Calculated properties

1. SnHg2TeSSe [P21]: PBEsol lowest optical phonon at the zone centre (negative if imaginary) 22.78 cm⁻¹
2. monoclinic CaGe2O5, uniaxial strain ε = -1% along [010]: PET-OMat-S (machine-learned potential) volume 11.8 Å³ per atom [experimental value: unstrained CaGe2O5 (P1): volume = 11.28 Å³/atom (diffraction)]
3. SrCaMgPAs [Cmc21], pressurized to 1 GPa: HSE06 (remark: without LO-TO splitting) highest zone-center phonon frequency 346 cm⁻¹
4. TaNi5 [Cmmm], -1.5% biaxial strain in the (001) plane: HISS computed band gap 0.00 eV
5. Mg4PdSn [I422]: HSE12s+SOC volume 21.3 Å³ per atom
6. TiZrSnS6 [Cm], ε_biax = +1.6% in the (001) plane: r2SCAN+D3(BJ) longest distance from Sn to its first shell of neighbours 2.637 Å, strain normal to the (001) plane -0.965 %
7. Mg2ZnSn3O6 [Fmm2]: PBEsol mean electron effective mass 0.30 electron masses
8. Ni3InSnSe2 [R-3m]: r2SCAN formation energy -0.33 eV per atom
9. CrCo2 [P63/mmc]: SG4 lowest optical phonon at the zone centre (negative if imaginary) 87.17 cm⁻¹
10. Ta4NbV2 [Cmmm]: HSE06 volume 16.8 Å³ per atom
11. CaZnAgSi2 [I-4m2]: PET-OMAD-S (machine-learned potential) (remark: without LO-TO splitting) highest zone-center phonon frequency 474 cm⁻¹
12. NaKSeS [P3m1]: r2SCAN volume 29.0 Å³ per atom